DFT results

SevenNet-l3i5 (machine-learned potential) gives MoTaC2 (space group P-6m2) (remark: without LO-TO splitting) an ω_max(Γ) of 641 cm⁻¹.
GGA-PBE gives Sn3SiS8 (space group C2) (remark: doubtful) a hole effective mass mh* harmonically averaged over directions of 2.651 m0.
GGA-PBEsol gives the (001) face of Co2MoB4 (space group Immm) (6.2 Å slab) a DOS within ~0.2 eV of EF of 0.645 states/eV per atom.
TPSS predicts that Ta2Nb2C3N (space group P3m1) has a DOS within ~0.4 eV of EF of 0.406 states/eV per atom.
PET-OMat-S (machine-learned potential) predicts that the (11-20) face of CdPbTe2 (space group R-3m) (8.8 Å slab) has a surface energy per unit area of 0.11 J/m^2.
SevenNet-0+D3(BJ) (machine-learned potential) predicts that the (010) face of alpha-vanadium pentoxide (5.8 Å slab) has a surface energy per unit area of 0.72 J/m^2.
r²SCAN gives the (11-20) face of In2Cu2AuNi (space group P3m1) (4.4 Å slab) a DOS within ~0.2 eV of EF of 0.429 states/eV per atom.
r²SCAN gives Na2PdF4 (space group P21/c) an average distance d_avg from Pd to the 4 nearest atoms of 1.981 Å.
optB88-vdW gives Nb2RuVO8 (space group Immm) (remark: doubtful) a DOS within ~0.4 eV of EF of 0.498 states/eV per atom, a spin polarisation near the Fermi level of 56.88 % and a maximum spin magnetic moment on a single atom of 1.170 μ_B.
DFT-LDA gives the (11-20) face of NiAs-type chromium antimonide (8.0 Å slab) a net magnetic moment μ of 1.51 Bohr magnetons per atom.
GGA-PBE gives the (100) surface of TaAs2 (space group C2/m) (16.2 Å film) (remark: doubtful: it includes the strain energy of another functional's geometry) a surface energy per unit area of 1.51 J/m^2.
DFT-LDA predicts that N incorporated on the C sublattice (N_C) (4-fold site) in SnSi2C3 (space group Imm2) (1-in-15 replacement) has a calculated largest energy gap near the Fermi level of 0.974 eV and a calculated energy of the lowest unoccupied state relative to the highest occupied state of 0.000 eV.
GGA-PBEsol predicts that bismuth oxyselenide (Bi2O2Se) (space group I4/mmm) has a volume per atom of 18.2 Å^3/atom. In experiments on Bi2O2Se (I4/mmm), the volume is 18.49 Å³/atom (diffraction).
PET-OMAD-S (machine-learned potential) gives NbSiC2 (space group P63mc) (remark: without LO-TO splitting) an ω_max(Γ) of 726 cm⁻¹.
GGA-PBEsol predicts that Ni3Cl5Br (space group Cm) has a maximum spin magnetic moment on a single atom of 1.456 μ_B.
BLYP gives Bi incorporated on the vanadium sublattice (Bi_V) in vanadium dioxide(R) (1-in-8 replacement) (remark: doubtful: it includes the strain energy of another functional's geometry) a substitutional energy of 5.52 eV.
GGA-PBE gives GaScO3 (space group R3c) a volume per atom of 11.1 Å^3/atom.
DFT-LDA predicts that a neutral Zr vacancy in C15 ZrZn2 (space group Fd-3m) (24-atom cell) has a DOS within ~0.4 eV of EF of 0.781 states/eV per atom.
PET-OMAD-S+D3(BJ) (machine-learned potential) predicts that AlGa4P3Sb2 (space group Cm) has a modulus of rigidity (Hill average) of 36.19 GPa, a polycrystalline Young's modulus (Hill) of 92.67 GPa and a highest zone-center phonon frequency of the computed cell of 431.7 cm⁻¹.
GGA-PBE predicts that the (100) face of B27 titanium monosilicide (13.1 Å slab) has an average nearest-neighbor distance of 2.471 Å, a separation of the film's two opposite outermost atomic planes of 11.44 Å and a smallest interatomic separation of 2.385 Å.
GGA-PBE gives a neutral Ta-on-Nb antisite in Ta2NbN3 (space group P-6) (36-atom cell) an average nearest-neighbor outward relaxation at the defect site of -0.011 Å and a maximum host-atom displacement of 0.011 Å.
DFT-LDA gives a nanosheet of CdI2-type vanadium ditelluride (N = 5 layers) a DOS within ~0.2 eV of EF of 0.869 states/eV per atom and a maximum spin magnetic moment on a single atom of 0.000 μ_B.
GGA-PBEsol predicts that the (11-20) face of ZnGaScO4 (space group R3m) (4.9 Å slab) has an average nearest-neighbor distance of 1.908 Å, a separation of the film's two opposite outermost atomic planes of 3.463 Å and a smallest interatomic separation of 1.842 Å.
GGA-PBEsol predicts that Cr incorporated on the Mo sublattice (Cr_Mo) (next to 12 Co, 3 Mo and 1 Ta) in Co8Mo2NbTa (space group P3m1) (1-in-6 replacement) has a lattice constant a of 4.649 Å, a c of 7.597 Å, a mean distance between the dopant and its 16 nearest neighbours of 2.728 Å and a volume change per atom of -0.407 %.